Computed values

At the HSE06 hybrid DFT level, LiBiSi2O6 in No. 15 shows a calculated Eg^dir of 5.09 eV. At the HSE06 hybrid DFT level, Ti3RuO8 in No. 71 shows a calculated Eg^dir of 1.86 eV. According to r2SCAN+rVV10, Cs2HgTe in No. 225 has a calculated Eg^dir of 2.31 eV. At the HSE06 hybrid DFT level, Ba3SiS5 in No. 62 shows a calculated Eg^dir of 3.82 eV and a calculated band gap in the presence of spin-orbit coupling of 3.79 eV. At the HSE06 hybrid DFT level, Rb3SmF6 in P21/c (remark: 4f levels left out) shows a calculated Eg^dir of 8.34 eV. According to r2SCAN+U, LiFeSi3O8 in P-1 has a calculated Eg^dir of 3.69 eV. At the HSE06 hybrid DFT level, layered hexagonal MgMoN2 shows a calculated Eg^dir of 2.38 eV and a calculated band gap in the presence of spin-orbit coupling of 1.24 eV. According to r2SCAN+rVV10, HgSiF6 (mercuric silicofluoride) in No. 148 has a calculated Eg^dir of 3.98 eV. At the r2SCAN meta-GGA level, CsC2N3 (caesium dicyanamide) in No. 176 shows a calculated Eg^dir of 4.01 eV. According to HSE06 hybrid DFT, TmAuW2O8 in P2/c (remark: 4f levels left out) has a calculated Eg^dir of 3.11 eV and a calculated band gap in the presence of spin-orbit coupling of 2.83 eV. At the HSE06+D3 level, LiCdBO3 (lithium cadmium borate) in No. 2 shows a calculated Eg^dir of 4.37 eV, a calculated band gap in the presence of spin-orbit coupling of 4.36 eV, a mass density of 4.62 g/cm^3 and a decomposition energy ΔEd (compound minus competing phases) of 6 meV atom⁻¹. Measurements on LiCdBO3 (P-1) find a density of 4.5 g/cm³ (α, triclinic). At the HSE06 hybrid DFT level, BiBO3 (bismuth orthoborate) in No. 14 shows a calculated Eg^dir of 4.48 eV and a calculated band gap in the presence of spin-orbit coupling of 3.90 eV. According to HSE06 hybrid DFT, HgCdSeS in R3m has a calculated Eg^dir of 0.69 eV. According to HSE06 hybrid DFT, monoclinic LiVO3 in C2/c has a calculated Eg^dir of 4.78 eV. In experiments on LiVO3 (C2/c), the band gap is 3.1 eV (powder, 295 K, diffuse reflectance). According to HSE06 hybrid DFT, Mg2Ga2Te2S3 in No. 164 has a calculated Eg^dir of 2.85 eV and a calculated band gap in the presence of spin-orbit coupling of 1.74 eV. At the HSE06 hybrid DFT level, Cs2CaBr4 in No. 139 shows a calculated Eg^dir of 5.64 eV.